Compound & Symmetry & Case & experimental value & Method & Mean atomic volume [A^3/atom] \\
\hline
FeH(OH)F$_2$·H$_2$O & Cm, no. 8 & - & - & r2SCAN+rVV10 & 9.0 \\
NbO2 & Immm & - & NbO2 (I41/a): volume 11.71 Å³/atom (diffraction) & r2SCAN+D4 & 13.2 \\
cubic double perovskite NaBa$_2$OsO$_6$ & - & - & volume 14.23 Å³/atom (diffraction) & DFT-HSE06 & 14.2 \\
ScRh$_3$B & Pmm2, no. 25 & - & ScRh3B (Pm-3m): volume 13.56 Å³/atom (diffraction) & DFT-r2SCAN & 13.8 \\
ScW$_8$N & P4/nmm, no. 129 & - & - & DFT-r2SCAN & 15.1 \\
LiVF$_4$ & I4$_1$md, no. 109 & - & - & r2SCAN+rVV10 & 10.5 \\
CsCu$_2$IBr$_2$ & Cmcm, no. 63 & - & - & r2SCAN+rVV10 & 29.9 \\
Na$_2$Pd & I4/mcm, no. 140 & no spin & - & DFT-PBE & 24.1 \\